DFT results

Crystal & Space group & System & Theory & Theoretical band gap [eV] & measured \\
\hline
CuSbS$_2$ & Pmn2$_1$, #31 & (100) face, 7.7 Å thick film & PBE & 0.0 & bulk CuSbS2 (Pnma): band gap = 1.5 eV \\
NbV$_3$O$_{10}$ & Pm, #6 & - & LAK & 1.6 & - \\
ordered LiTa$_{0.5}$Nb$_{0.5}$S$_3$ & R3, #146 & - & HSE06@PBE & 1.8 & - \\
α-cristobalite SiO$_2$ & P4$_1$2$_1$2, #92 & (001) face, 7.1 Å thick film & PBE0@PBE & 6.3 & bulk SiO2 (amorphous, fused silica): band gap = 9.0 eV (298 K) \\
ScVAl2 & Pmmm & (110) surface, 4.6 Å film & RPBE & 0.0 & - \\
chalcopyrite MgSiAs2 & I-42d & (110) surface, 10.5 Å film & LDA & 0.9 & bulk MgSiAs2 (I-42d): optical gap = 1.83 eV (at an unstated temperature) \\
1T-PtS2 & P-3m1 & - & rVV10 & 0.3 & band gap = 0.95 eV (layer-type structure) \\
Ca2NCl & R-3m & (11-20) surface, 10.9 Å film & r²SCAN+D3(BJ)-ATM & 1.6 & - \\
fergusonite LaNbO$_4$ & - & (010) face, 11.4 Å thick film & HSE06@PBE & 5.7 & bulk LaNbO4 (monoclinic fergusonite, C2/c): band gap = 4.35 eV (powder, UV-vis diffuse reflectance) \\
matlockite-type SrFBr & P4/nmm, #129 & (100) face, 6.3 Å thick film & revPBE & 3.9 & - \\
TlSrI3 & Cmcm & - & GLLB-SC & 5.7 & - \\
ordered K$_{0.4}$Na$_{0.6}$Cl & I4/mmm, #139 & (100) face, 8.4 Å thick film & r²SCAN0+D4 & 6.8 & - \\